DFT-PBEsol run on Pt3CoSi4 [Pm, #6], +1.5% [010]/[001] shear strain finished: average nearest-neighbor distance = 2.347 angstrom, distance from cobalt to the closest atom in its first coordination shell = 2.295 angstrom, maximum first-shell Co–neighbour separation r_max = 2.879 angstrom
DFT-PBE run on Pt2Al3 [R-3m, #166] finished: calculated Eg = 0.0 eV
DFT-PBEsol run on KLaO2 [P63/mmc, #194], under 1.5 GPa finished: volume per atom = 21 Å^3/atom [lab value: KLaO2 (R-3m) at ambient pressure: volume 18.49 Å³/atom (diffraction)]
PET-MAD-S 1.6 (machine-learned potential) run on In4PAs2Sb [Pm, #6] finished: lowest zone-centre optic mode frequency (negative when imaginary) = 45.54 cm⁻¹